Calculated properties

crystal  symmetry  functional  remark  result  measured
Mn3Sn  P63/mmc  r2SCAN+rVV10  -  longitudinal speed of sound 4.26 km/s; transverse speed of sound 2.44 km/s; Debye temperature 318 K  -
AgNbO3  Pbcm  r2SCAN0  -  energy of formation -2.13 eV/atom  -
Ba3InS4Cl  #140  r²SCAN  -  energy of formation -2.11 eV/atom  -
KEuGeS4  P21  r2SCAN+D4  the same as without the splitting, since it is a metal in r²SCAN+D4  highest phonon at Γ with LO-TO splitting 407 cm⁻¹  -
cubic Si3N4  -  GGA-PBEsol  -  volume 8.3 Å³/atom  Si3N4 (P63/m): volume 10.40 Å³/atom (295 K, diffraction)
chalcopyrite CdSnAs2  -  DFT-LDA  -  energy of formation -0.08 eV/atom  formation enthalpy -60.7 kJ/mol, or -0.157 eV/atom
C15 LaPt2  #227  SCAN  -  net moment 0.00 μB/atom  -
InN  -  r2SCAN0  -  elastic constant C33 250 GPa; elastic constant C44 57.5 GPa; elastic constant C66 63.2 GPa  InN (P63mc): C33 265 GPa (film, grazing-incidence inelastic x-ray scattering), C44 55 GPa (film, grazing-incidence inelastic x-ray scattering), C66 58 GPa (film, grazing-incidence inelastic x-ray scattering)